Compound; Space group; System; Functional; Remark; Result; lab value
tetragonal MgAg2SnS4 (magnesium silver tin sulfide); P-42m; (001) plane strained biaxially by -2%; PET-OMat-S (machine-learned potential); without LO-TO splitting; highest zone-center phonon frequency 342 cm⁻¹; -
B20 RuGe; P2_13; uniaxial strain ∥ [001]: -2%; PBEsol; -; volume 14.0 Å³ per atom; -
trigonal Li3H2F; P-3m1; -; r2SCAN+D3(BJ)+SOC; -; volume 7.8 Å³ per atom; -
tetragonal ZrInAl2 intermetallic; I-4m2; -; MACE-MPA-0 (machine-learned potential); -; "elastic constant C44 69.44 GPa; Poisson's ratio (Hill average) 0.202; longitudinal speed of sound in a polycrystal 5.820 km/s; transverse speed of sound in a polycrystal 3.558 km/s; elastic Debye temperature 439.0 K"; -
Ga3N2As; P3m1; -1% biaxial strain in the (10-10) plane; PET-MAD-S 1.6 (machine-learned potential); -; lowest optical phonon at the zone centre (negative if imaginary) 38.04 cm⁻¹; -
orthorhombic NaAgTe (sodium silver telluride); Cmme; -; PBEsol; -; mean electron effective mass 0.39 electron masses; -
orthorhombic HgCd3STe3; Amm2; -; HSE06; -; mean electron effective mass 0.07 electron masses; -
Hf4Al2CB; P-3m1; -; PET-MAD-S 1.6 (machine-learned potential); -; volume 16.9 Å³ per atom; -
orthorhombic Nb4AsP3; Pmm2; (001) plane strained biaxially by -1.5%; LAK; -; density of states within about 0.2 eV of the Fermi level 0.128 states/eV per atom; -
orthorhombic magnesium selenide; Pmmn; -; HSE06; -; calculated band gap 3.62 eV; MgSe (zinc blende, F-43m): band gap = 4.05 eV (300 K)
K2CuBi; Cmcm; -; PET-MAD-S 1.6 (machine-learned potential); -; "shear modulus (Hill average) 9.20 GPa; Young's modulus (Hill average) 23.52 GPa; Poisson's ratio (Hill average) 0.278; longitudinal speed of sound in a polycrystal 2.658 km/s; transverse speed of sound in a polycrystal 1.473 km/s; elastic Debye temperature 150.3 K"; -
tetragonal K2AlH5 (potassium aluminum hydride); P4/mmm; -; SCAN; -; hole mass (harmonic mean over directions) 0.944 m_e; -
MgTi5; P-6m2; -; PET-OMAD-S (machine-learned potential); without LO-TO splitting; highest zone-center phonon frequency 283 cm⁻¹; -
tetragonal HfZrCu intermetallic; I4mm; -; r2SCAN; -; "density 9.743 g/cm³; mean distance to the nearest neighbour 2.825 Å; lattice constant a 3.183 Å; lattice constant c 11.21 Å; mean distance from the Zr site to its 13 nearest neighbours 3.094 Å"; -
WC-type zirconium monosulfide; P-6m2; (10-10) plane strained biaxially by -2%; LDA; -; lowest optical phonon at the zone centre (negative if imaginary) 343.1 cm⁻¹; -
CdO; P63/mmc; -; LDA; -; volume 14.8 Å³ per atom; CdO (Fm-3m): volume = 12.94 Å³/atom (diffraction)
monoclinic Li2ZnBrCl3; Cm; -; vdW-DF-cx; -; formation energy -1.60 eV per atom; -
tetragonal K5AuO2Se; P4/mmm; constrained to the K5AuO2Te lattice; mBJ; -; calculated band gap 3.35 eV; -
monoclinic LaLuNSeF; C2/m; -; PET-MAD-S 1.6 (machine-learned potential); -; bulk modulus 65 GPa; -
orthorhombic CaLaNi2Si4 (calcium lanthanum nickel silicide); Amm2; -; PET-MAD-S 1.6 (machine-learned potential); -; volume 17.4 Å³ per atom; -
Zr2Pt2S2Te5Se; Cm; -; HSE06; -; formation energy -0.79 eV per atom; -
MoS3; Imma; +2% biaxial strain in the (001) plane; CHGNet 0.3.0 (machine-learned potential); -; "energy relative to the unstrained cell 6.501 meV/atom; mean in-plane stress, positive in tension 2.567 GPa"; -
InAlN2; P3m1; +1% biaxial strain in the (11-20) plane; PBEsol; -; "energy relative to the unstrained cell 2.486 meV/atom; mean in-plane stress, positive in tension 3.135 GPa"; -
RbZn4P2As; P4/mmm; -; HSE06; without LO-TO splitting; highest zone-center phonon frequency 311 cm⁻¹; -